DFT results

[DFT (PBEsol)] InAl₄P₂As₃ in R3m, no. 160, (112̄0) facet, film 4.0 angstroms in thickness: E_vac − E_VBM = 5.69 eV
[LAK] AlBAs₂, (11-20) film, approximately 9 Å thick, {110} in cubic notation, with phosphorus replacing the outermost arsenic: E_vac − E_VBM = 5.27 eV
[DFT (PBEsol)] MgZnNF in P6̄m2, no. 187, (112̄0) facet, film 5.3 angstroms in thickness: E_vac − E_VBM = 4.59 eV
[MACE-MPA-0+D3(BJ) (machine-learned potential)] Ga₆PAs₅ in P3m1, no. 156: G_H = 36.27 GPa, aggregate Young's modulus Y (VRH) = 94.29 GPa, elastic constant C11 = 126.9 GPa, elastic constant C12 = 58.58 GPa, elastic constant C13 = 42.44 GPa, elastic constant C33 = 168.3 GPa
[DFT (PBE)] LISe in Pna2₁, no. 33, neutral indium-site vacancy, 32 atoms/cell: average displacement of first-nearest-neighbor atoms away from the defect site = -0.451 Å, max. displacement of host atoms = 0.995 Å
[PBE+D3(BJ)] Mn₄Se₃Te in Amm2, no. 38: net magnetization = 0.70 μ_B/atom
[DFT (PBEsol)] Y4MgZnS8 in F-43m: directionally averaged hole effective mass (harmonic mean) = 0.552 m_e, G_H = 26.08 GPa, aggregate Young's modulus Y (VRH) = 69.50 GPa, frequency of the highest optical mode at Γ in the computed cell = 335.0 1/cm, mixing enthalpy with respect to Fd3̄m Y₂ZnS₄ and Fd3̄m Y₂MgS₄ = 1.855 meV atom⁻¹, Poisson's ratio (Hill) = 0.333
[PET-OMat-S (machine-learned potential)] Ga3N2As in I-4m2, (100) surface, 7.0 Å film: E_surf = 0.69 J/m²
[DFT (PBEsol)] NiAs-type NiTe in P63/mmc, Co substituting for Ni, under +0.5% of biaxial strain in the (0001) plane, 1 in 16: a-axis lattice constant = 3.993 Å, unit cell dimension c = 5.153 Å, average nearest-neighbor distance at the 8-coordinate dopant site = 2.606 Å, relative variation of the volume per atom = -0.156 %
[PBE+D3(BJ)] Mo₃VS₆Te₂ in P3m1, no. 156, bromine substituting for sulfur (site 6 of 6), sublattice concentration 1/18: a-axis lattice constant = 3.241 Å, unit cell dimension c = 24.82 Å, average nearest-neighbor distance at the 3-coordinate dopant site = 2.634 Å, relative variation of the volume per atom = 0.744 %
[DFT (PBEsol)] TaNbN₂ in Pmm2, no. 25, neutral niobium-site vacancy (site 1 of 2), 24-atom supercell, referenced to the pure elements: defect formation enthalpy ΔH_f = 4.10 eV
[DFT (r2SCAN)] BaSrTiSnO₆ in Pmm2, no. 25, neutral oxygen-site vacancy (next to 1 Ti), 30-atom supercell, referenced to the pure elements (remark: doubtful: it includes the strain energy of another functional's geometry): defect formation enthalpy ΔH_f = 6.28 eV
[DFT (PBE)] CoFe in R3̄m, no. 166: enthalpy of formation = 0.06 eV per atom
[rev-vdW-DF2] CdGe₂I₆ in P3̄m1, no. 164, indium substituting for germanium, sublattice concentration 1/8 (remark: doubtful: the moment doesn't fit the electron count, so bands are partly filled on this k-mesh): calculated width of the largest electronic gap close to E_F = 0.635 eV, calculated energy gap between occupied and unoccupied states = 0.000 eV
[DFT (PBEsol)] Y₂Sc₂InN₅ in I4mm, no. 107, (110) facet, film 9.4 angstroms in thickness: calculated lowest direct bandgap = 0.850 eV
[DFT (r2SCAN)] KO₃Br in R3m, no. 160, (112̄0) facet, film 8.9 angstroms in thickness: E_vac − E_CBM = 2.10 eV
[DFT (PBE)] spinel MgRh₂O₄ in Fd3̄m, no. 227: a-axis lattice constant = 8.622 Å, calculated density = 6.096 g/cm³, average distance from each atom to its closest neighbor = 2.036 Å, average distance from Mg to its 4 nearest neighbors = 2.022 Å; vs observed: a = 8.53 Å (powder)
[DFT (r2SCAN)] ZrGa3 in I4/mmm: density of states within about 0.4 eV of the Fermi energy = 0.269 states/eV per atom
[DFT (PBE)] MgGeTiSnO₆ in R3, no. 146: Debye temperature (elastic) = 486.6 K
[HSE06@PBE] boron nitride, sheet: E_vac − E_VBM = 6.63 eV
[Tersoff (force field)] zinc-blende SiGe: volume per atom = 21.3 Å³ per atom
[DFT (r2SCAN)] AlTaTe₄ in P2/m, no. 10, sheet, 1 monolayer: work function φ = 4.99 eV
[PBE+D3(BJ)] Te₂Se₇ in P1, no. 1, neutral tellurium-site vacancy (site 1 of 2), tellurium-rich, 36 atoms/cell (remark: doubtful: it includes the strain energy of another functional's geometry): defect formation enthalpy ΔH_f = 1.28 eV
[rev-vdW-DF2] SnZnTe₂ in R3m, no. 160, sheet, number of layers: 2 (remark: doubtful): E_vac − E_CBM = 3.99 eV
[DFT (PBE)] NiCoSi4 in R-3m, (11-20) surface, 7.6 Å film: work function φ = 4.94 eV
[DFT (LDA)] Pt2Y in Fd-3m (remark: doubtful): density of states within about 0.4 eV of the Fermi energy = 0.590 states/eV per atom
[rSCAN] γ-trigermanium tetranitride in Fd3̄m, no. 227 (remark: doubtful: it includes the strain energy of another functional's geometry): enthalpy of formation = -0.07 eV per atom; vs observed: Ge3N4 (phase not stated): formation enthalpy = -61.9 kJ/mol, or -0.0917 eV/atom (298 K)
[WC] nickel monoaluminide, (110) film, slab thickness of about 12 Å: density of states within about 0.2 eV of the Fermi energy = 0.490 states/eV per atom
[SevenNet-l3i5+D3(BJ) (machine-learned potential)] Bi₄SnGe₃O₁₄ in R3̄m, no. 166: G_H = 71.54 GPa, aggregate Young's modulus Y (VRH) = 190.0 GPa, frequency of the highest optical mode at Γ in the computed cell = 689.1 1/cm, Poisson's ratio (Hill) = 0.328, polycrystalline longitudinal sound velocity = 5.767 km s⁻¹, aggregate shear-wave velocity V_S = 2.919 km s⁻¹
[vdW-DF-C09] lanthanum copper oxyselenide in P4/nmm, no. 129, (100) facet, film 4.0 angstroms in thickness: E_surf = 1.03 J/m²
[DFT (LDA)] NiCuAl in I4mm, no. 107, (100) facet, film 4.4 angstroms in thickness: work function φ = 4.68 eV
[DFT (PBE)] tetralithium silicate in Cmcm, no. 63: directionally averaged hole effective mass (harmonic mean) = 2.790 m_e, G_H = 55.84 GPa, aggregate Young's modulus Y (VRH) = 139.2 GPa, frequency of the highest optical mode at Γ in the computed cell = 901.9 1/cm, Poisson's ratio (Hill) = 0.246, polycrystalline longitudinal sound velocity = 8.316 km s⁻¹; vs observed: Li4SiO4 (P21/m): Young's modulus = 138 GPa (ceramic), Poisson's ratio = 0.24 (polycrystal, 293 K, 10% porosity)